Calculated properties

Compound  Symmetry  System  Theory  Remark  Result  experiment
BaSrRu₂O₆  Imm2  -  DFT-r2SCAN  doubtful: it includes the strain energy of another functional's geometry  heat of formation -2.01 eV per atom  -
ordered Ga₀.₅Al₀.₅N  P3m1  +2% (0001) biaxial strain, out-of-plane dimension fixed  GW (G₀W₀@PBE)  -  calculated Eg 3.96 eV  -
PdNi₆Al  P4/mmm  biaxial ε∥ = +0.8%, (001) plane  DFT-PBEsol  -  net magnetization 0.30 μB/atom  -
Fe3O4  Fd-3m  at 8 GPa  DFT-PBEsol  -  cell volume per atom 9.7 Å^3/atom  Fe3O4 (Fd-3m) at ambient pressure: volume = 10.56 Å³/atom (diffraction)
ordered Ge₀.₇₅Si₀.₂₅O₂  C2  -  DFT (LDA)  -  harmonic mean of the directional hole effective masses 2.403 m0  -
ZrSnS₃Se  P3m1  -  rev-vdW-DF2  -  cell volume per atom 23.3 Å^3/atom  -
Ga₆PAs₅  P3m1  biaxial ε∥ = +2.4%, (101̄0) plane  PET-OMAD-S+D3(BJ) (machine-learned potential)  -  cell volume per atom 22.3 Å^3/atom  -
ordered Ge₀.₅Si₀.₅O₂  C2  biaxial ε∥ = -2%, (001) plane  DFT (LDA)  -  calculated Eg 4.22 eV  -
ordered In₀.₅Ga₀.₅Te  I4/mcm  -  PET-MAD-S 1.6 (machine-learned potential)  -  cell volume per atom 31.3 Å^3/atom  -
SnGeS4  -  sheet  HSE06+D3(BJ)  -  calculated smallest valence-to-conduction band gap at the same k-point 1.993 eV  -
BaMgS₂  R3̄m  -  DFT-PBE  -  harmonic mean of the directional hole effective masses 0.456 m0; Hill shear modulus 23.10 GPa; Hill Young's modulus EH 60.47 GPa; elastic stiffness coefficient c11 75.48 GPa; elastic stiffness coefficient c12 42.98 GPa  -
NbMoN₂  Imm2  -  DFT-r2SCAN  -  heat of formation -0.93 eV per atom  -
Ba₂SrZr₃O₉  Cmmm  -  DFT-PBE  -  calculated Eg 3.30 eV  -
Cr₂WHfN₄  P3m1  biaxial ε∥ = -3%, (0001) plane  DFT-PBEsol  doubtful  cell parameter a 2.727 angstrom; unit-cell edge length c 22.20 angstrom; ρ_calc 12.13 g/cm3; average nearest-neighbor distance 2.057 angstrom; d_min(Cr–first shell) 1.978 angstrom; longest Cr–neighbour distance in the first coordination sphere 2.076 angstrom  -
ScGaN2  R-3m  -  GW (G₀W₀@PBEsol)  -  calculated smallest valence-to-conduction band gap at the same k-point 4.069 eV  -
Fe₃NiP₄O₁₆  Pm  -  PBE+U  -  heat of formation -2.23 eV per atom  -